Calculated properties

GeSiO4 [P21/c], -1% uniaxial strain along [001]
functional: rigid-ion Morse (force field)
volume: 8.8 Å³/atom

ferroelectric LiTaO3 [R3c], -1.5% uniaxial strain along [11-20]
functional: r2SCAN
volume: 10.4 Å³/atom
measured: unstrained LiTaO3 (R3c): volume 10.57 Å³/atom (293 K, diffraction)

A-type La2O3, -1.6% biaxial strain in the (0001) plane
functional: PET-OMat-S+D3(BJ) (machine-learned potential)
volume: 16.0 Å³/atom
measured: unstrained La2O3 (Ia-3): volume 18.62 Å³/atom (diffraction)

Mg8S4Se3Te [P3m1]
functional: PBE
volume: 25.7 Å³/atom

Ba2RuTaO6 [Fm-3m]
functional: MACE-MPA-0 (machine-learned potential)
volume: 13.8 Å³/atom

YPbPI2 [P-6m2], at 6 GPa
functional: PET-OMAD-S+D3(BJ) (machine-learned potential)
volume: 31.1 Å³/atom

TaPd5 [F-43m]
functional: PBE
volume: 16.0 Å³/atom

Zn2PtGa [F-43m]
functional: r2SCAN
volume: 14.5 Å³/atom

Si2GeSn [Pmm2], -0.8% biaxial strain in the (001) plane
functional: SevenNet-l3i5 (machine-learned potential)
volume: 24.3 Å³/atom

LaBiAl2O6 [P42/mcm]
functional: PBE
volume: 11.1 Å³/atom

SrSnPb2 [P4/mmm], at 1 GPa
functional: PBE
volume: 30.4 Å³/atom

Hf2TiNbN4 [Pmn21], -2% biaxial strain in the (001) plane
functional: rSCAN
volume: 10.5 Å³/atom

Ti3Co3GeSi2 [P-62m]
functional: PBE
volume: 13.3 Å³/atom

SnGeO4 [R-3m]
functional: r2SCAN
volume: 24.6 Å³/atom

RuNbN2 [R-3m]
functional: LDA
volume: 9.7 Å³/atom

Sc3InN4 [C2/m]
functional: PBEsol
volume: 11.6 Å³/atom